Simulation summary

| Compound | Space group | Method | Volume [Å³/atom] | measured |
|---|---|---|---|---|
| Hf1 Si1 Te1 | I4/mmm | r2SCAN+D4 | 22.8 | Hf1 Si1 Te1 (P4/nmm): volume = 21.84 Å³/atom (diffraction) |